{"compound": "FeB-type TiSi", "space_group": "Pnma", "method": "GGA-PBE", "formation energy [eV/atom]": -0.77, "lab value": "formation enthalpy = -39.2 kcal/mol (298 K)"}
{"compound": "tetragonal FePt3Ni2", "space_group": "P4/mmm", "method": "r²SCAN", "net magnetic moment [μB/atom]": 0.99}
{"compound": "Janus PtSSe", "space_group": "P3m1", "system": "sheet, 3 layers", "method": "optB88-vdW", "remark": "doubtful", "ionization energy [eV]": 6.17}
{"compound": "tetragonal YIrCoSi2", "space_group": "I-4m2", "system": "(100) surface, 7.9 Å thick film", "method": "GGA-PBE", "density of states within about 0.2 eV of the Fermi level [states/eV per atom]": 0.687}
{"compound": "orthorhombic AlRhCo2", "space_group": "Pmmm", "system": "(110) surface, 6.3 Å thick film", "method": "LDA", "net magnetic moment [μB/atom]": 0.77}
{"compound": "tetragonal CoNi2Al3", "space_group": "P4/mmm", "method": "GGA-PBEsol", "lattice constant a [Å]": 2.828, "lattice constant c [Å]": 8.733, "density [g/cm³]": 6.116, "mean distance to the nearest neighbour [Å]": 2.469, "shortest distance between two atoms [Å]": 2.460}
{"compound": "rhombohedral HfTaC2", "space_group": "R-3m", "system": "neutral Ta on the Hf site, supercell size: 32 atoms, reference: pure elements", "method": "GGA-PBE", "formation energy [eV]": 0.64}
{"compound": "NaBi", "system": "film with its surfaces parallel to the (110) planes, ≈14-Å-thick layer, film plane {100} in the underlying cubic frame, outermost Na exchanged for Cd", "method": "GGA-PBEsol", "remark": "doubtful", "density of states within about 0.2 eV of the Fermi level [states/eV per atom]": 0.469}
{"compound": "trigonal MnSiSb2", "space_group": "P3m1", "method": "LDA", "volume [Å³/atom]": 25.3}
{"compound": "aluminum antimonide", "system": "film with its surfaces parallel to the (110) planes, thickness ~8 Å, P replacing the outermost Sb atoms", "method": "GGA-PBEsol", "mean distance to the nearest neighbour [Å]": 2.548, "height between the outermost atoms [Å]": 6.374, "distance from a replaced site to the nearest atom of the rest of the film [Å]": 2.414}
{"compound": "hexagonal ordered Ta0.5Nb0.5C", "space_group": "P-6m2", "system": "(11-20) surface, 7.6 Å thick film", "method": "PET-OMat-S (machine-learned potential)", "surface energy [J/m2]": 2.27}
{"compound": "Sr2Ca2SiGe", "space_group": "Pmn21", "system": "(100) surface, 4.9 Å film", "method": "PET-MAD-S 1.6 (machine-learned potential)", "surface energy [J/m2]": 0.59}
{"compound": "ordered GeAs0.5P0.5", "system": "Si on the As site (site 3 of 3) in a sheet, 16.7% Si-doped", "method": "r²SCAN", "remark": "doubtful", "electron affinity [eV]": 4.93}
{"compound": "NbRh", "system": "(110) film, about 8 Å thick, with Co for the outermost Rh", "method": "GGA-PBEsol", "work function [eV]": 4.22}
{"compound": "Cd3SeTe2", "space_group": "P3m1", "system": "neutral Te vacancy (site 2 of 4), 36-atom cell, from the pure elements", "method": "SevenNet-l3i5 (machine-learned potential)", "formation energy [eV]": 2.48}
{"compound": "α-AgGaO2", "space_group": "R-3m", "system": "N substituting for O, 1 in 14", "method": "GGA-PBEsol", "remark": "doubtful: the moment doesn't fit the electron count, so bands are partly filled on this k-mesh", "calculated widest gap near the Fermi level [eV]": 0.738, "calculated gap between filled and empty levels [eV]": 0.000, "lab value": "undoped AgGaO2 (3-layer polytype, R-3m): band gap = 2.5 eV (powder, diffuse reflectance)"}
{"compound": "monoclinic ordered Si1.5Ge0.5C", "space_group": "C2", "system": "(100) surface, 15.2 Å thick film", "method": "GGA-PBE", "electron affinity [eV]": 4.69}
{"compound": "NiCuAl", "space_group": "P3m1", "system": "(11-20) surface, 8.0 Å film", "method": "GGA-PBE", "density of states within about 0.2 eV of the Fermi level [states/eV per atom]": 0.620}
{"compound": "tetragonal Sc2Au2SnGe", "space_group": "P-4m2", "system": "Mn on the Sc site (site 2 of 2), substituted fraction x = 1/8", "method": "r²SCAN+rVV10", "remark": "doubtful: it includes the strain energy of another functional's geometry", "substitution energy [eV]": 2.22}
{"compound": "trigonal In2NP", "space_group": "P3m1", "method": "GGA-PBE", "volume [Å³/atom]": 21.0}
{"compound": "ε-tantalum nitride", "space_group": "P-62m", "system": "(10-10) surface, 12.0 Å thick film", "method": "GGA-PBEsol", "surface energy [J/m2]": 2.98}
{"compound": "monoclinic SnGe2STe2", "space_group": "Cm", "system": "(010) surface, 6.3 Å thick film", "method": "HSE06@PBE", "calculated band gap [eV]": 0.94}
{"compound": "rhombohedral HgSnCO", "space_group": "R3m", "system": "(11-20) surface, 10.9 Å thick film", "method": "r²SCAN", "ionization energy [eV]": 5.48}
{"compound": "monoclinic GeSi2N4", "space_group": "P21/m", "system": "In on the Ge site, substituted fraction x = 1/4", "method": "HSEsol", "calculated widest gap near the Fermi level [eV]": 4.098, "calculated gap between filled and empty levels [eV]": 0.000, "largest spin moment on one atom [μB]": 0.272}
{"compound": "2H-gallium phosphide", "method": "PET-OMat-S (machine-learned potential)", "volume [Å³/atom]": 20.9, "lab value": "GaP (F-43m): volume = 20.24 Å³/atom (diffraction)"}
{"compound": "VCoSb", "space_group": "F-43m", "system": "Mo substituting for V, 1 in 8", "method": "GGA-PBEsol", "substitution energy [eV]": 1.01}
{"compound": "trigonal InAl2BP4", "space_group": "P3m1", "system": "neutral Al vacancy defect (site 2 of 2), supercell of 32 atoms", "method": "PBE+D3(BJ)", "remark": "doubtful", "net spin moment of the cell [μB]": 0.335, "largest spin moment on one atom [μB]": 0.056}
{"compound": "chalcopyrite magnesium silicon phosphide", "method": "PET-OMat-S (machine-learned potential)", "elastic constant C44 [GPa]": 51.03, "Poisson's ratio (Hill average)": 0.294, "longitudinal speed of sound in a polycrystal [km/s]": 7.129, "transverse speed of sound in a polycrystal [km/s]": 3.849, "elastic Debye temperature [K]": 462.3}
{"compound": "cubic In3BN4", "space_group": "P-43m", "method": "PET-MAD-S 1.6 (machine-learned potential)", "shear modulus (Hill average) [GPa]": 103.8, "Young's modulus (Hill average) [GPa]": 262.0, "highest zone-centre vibration of the computed cell [cm⁻¹]": 707.4, "energy of mixing from BN and InN in the F-43m structure [meV/atom]": 321.2}
{"compound": "Na4SeSO8", "space_group": "F222", "system": "neutral Na interstitial, 28-atom cell", "method": "BLYP", "net spin moment of the cell [μB]": 1, "largest spin moment on one atom [μB]": 0.236}
{"compound": "Al3As2Sb", "space_group": "I-4m2", "system": "neutral Al-on-Sb antisite, 54-atom cell, from the pure elements", "method": "LDA", "remark": "doubtful: it includes the strain energy of another functional's geometry", "formation energy [eV]": 2.32}
{"compound": "monoclinic InGaAlAs3", "space_group": "Pm", "method": "GGA-PBEsol", "volume [Å³/atom]": 24.5}